Calculated properties

Crystal & Space group & Case & Theory & Remark & Theoretical lowest direct bandgap [eV] & experimental value \\
\hline
GaAlN2 & P3m1 & -2.25% uniaxial strain along [11-20], other dimensions held & LAK & - & 4.015 & - \\
CdI2-type MgI2 & - & +2.4% biaxial strain in (0001), no Poisson relaxation & GW (G₀W₀@PBE) & - & 5.016 & - \\
BaCaHfZrO6 & Pmmm & in the unit cell of BaPbHfZrO6 & PBE & - & 3.396 & - \\
SnSiC2 & P63mc & +1.5% uniaxial strain along [11-20] & GW (G₀W₀@PBE) & - & 3.104 & - \\
ordered In0.25Ga0.75As & P3m1 & - & HSE06 & - & 0.497 & In0.25Ga0.75As (alloy, F-43m): band gap = 1.18 eV (film, strained on GaAs, optical measurement) \\
BaSrTi2O6 & I4mm & - & revPBE & - & 1.831 & BaSrTi2O6 (alloy, Pm-3m): smallest direct gap = 3.96 eV (film, optical transmittance) \\
Mg2CdZn3O6 & Cm & - & PBE0@PBE & - & 3.584 & - \\
NaBH4 & P42/nmc & started as P42/nmc & GW (G₀W₀@PBEsol) & - & 9.118 & - \\
AuBiSSe & R3m & P = 3 GPa & PBE0 & - & 2.904 & - \\
paraelectric hexagonal YGaO3 & - & - & PBE0@PBE & - & 5.083 & - \\
TaVO5 & Pm & P = 9 GPa & PBEsol & - & 1.352 & - \\
WMoSe2Te2 & P-6m2 & - & LDA & - & 0.579 & - \\
PbZn5S3Se3 & Cm & - & LDA & - & 1.349 & - \\
Cd2HgSTe2 & Imm2 & - & LDA & doubtful: the gap is so narrow that the bands may be crossed or inverted & 0.017 & - \\
PbHgS2 & P3m1 & - & r2SCAN & doubtful: the gap is so narrow that the bands may be crossed or inverted & 0.859 & - \\
Si3P4 & P63/m & P = 1.5 GPa & PBE0 & - & 1.311 & - \\
ZrSnO4 & P-3m1 & +1.5% biaxial strain in (0001), no Poisson relaxation & HSE06@PBE & - & 3.424 & - \\
AsAl2BN4 & Pm & - & PBEsol0 & - & 4.082 & - \\
Ge4SSe2Te & Pm & - & r2SCAN+rVV10 & - & 0.820 & - \\
LiBiPb2O6 & R3 & -1.5% biaxial strain parallel to (0001) & HSE06@PBE & - & 2.093 & - \\
HfZr3S8 & Amm2 & - & PBE & - & 0.941 & - \\
Ca2NH & P-3m1 & -1% uniaxial deformation along [0001] & GW (G₀W₀@PBE) & - & 2.569 & - \\
ZrGeO4 & R-3m & +3.6% shear, axes [1-100] and [0001] & HSE06@PBE & - & 6.248 & - \\
GaAl3O6 & Pm & +2.4% biaxial strain in the (001) plane & HSE06@PBE & - & 4.728 & GaAl3O6 (alloy, R-3c): band gap = 7.88 eV (film, XPS energy-loss onset) \\
SnSi6C7 & R3m & - & LDA & - & 2.363 & - \\
Pb2HfZrO6 & P4/mmm & at 4 GPa & PBEsol & - & 2.374 & - \\
Li2SnPbI6 & P4/mmm & - & PBE & - & 0.561 & - \\
ScAlGa6O12 & P1 & +1.5% biaxial strain in the (001) plane & LDA & - & 2.252 & - \\
ordered In0.5Al0.5N & P3m1 & P = 20 GPa & TASK & - & 2.133 & In0.5Al0.5N (alloy, wurtzite, P63mc): optical gap = 2.56 eV (film, sputtered on sapphire, degenerate n-type 10^20-10^21 cm-3, Burstein-Moss shifted) \\
hexagonal La2O3 & P-3m1 & - & PBE0@PBE & doubtful: the step to a band edge, which was taken from another method's bands, may not hold here & 6.574 & La2O3 (C-form, Ia-3): optical gap = 5.6 eV (film, onset of strong absorption, UV absorption edge) \\
BaPb2Zr3O9 & Amm2 & under uniaxial strain of +3% in the [100] direction, other dimensions fixed & HSE06@PBE & - & 4.405 & - \\
Ba2CdHgS4 & Pmn21 & - & PBE & - & 1.455 & - \\